Compound, Symmetry, Case, Method, Remark, Result, lab value
WAlSe4, Pmmm, -, GGA-PBEsol, -, average volume per atom 21.7 Å3/atom, -
C24H18N6, P-1, +2.4% (010) biaxial strain, PET-OMat-S+D3(BJ) (machine-learned potential), -, average volume per atom 10.3 Å3/atom, "unstrained C24H18N6 (P-1): volume = 10.20 Å³/atom (298 K, diffraction)"
Cu2ZnTiS2Se2, P1, -, HLE16, -, conduction-band effective mass 1.17 m0, -
V5Te2, I4/mmm, -, r2SCAN+SOC, doubtful: it includes the strain energy of another functional's geometry, enthalpy of formation -0.13 eV atom⁻¹, -
Ga2O3, C2/m, -, MACE-MPA-0 (machine-learned potential), doubtful, average volume per atom 11.4 Å3/atom, -
Mn4AuC2As, P-6m2, -, vdW-DF-cx, -, average volume per atom 11.4 Å3/atom, -
TmMn2Sn2, I4/mmm, -, PBEsol+U+SOC, -, magnetization M 1.19 Bohr magnetons per atom, -
Mo2SSe3, P3m1, -, GFN1-xTB (tight binding), doubtful: it relaxed to a cell whose proportions differ from the given one's by over 8%; without LO-TO splitting, highest-frequency Γ mode without LO–TO splitting 360 1/cm, -
Pd2Pb, P63/mmc, +2% (0001) biaxial strain, GGA-PBEsol, -, average volume per atom 17.9 Å3/atom, -
MgRuAl, Amm2, -, HISS, -, average volume per atom 14.6 Å3/atom, -
AuCu2GaS4, I-42m, -2% biaxial strain in the (001) plane, PBEsol+DMFT, -, maximum dynamically screened moment of a d shell in the paramagnetic state 0.018 μ_B; largest instantaneous d-shell magnetic moment 0.418 μ_B; quasiparticle mass renormalisation 1.007, -
Ba2Mg4Ni2ZnCd, P4mm, with the lattice vectors of Ba2Mg4Au2ZnCd, HSE, doubtful, average DOS within approximately ±0.4 eV of the Fermi level 0.584 states/eV per atom, -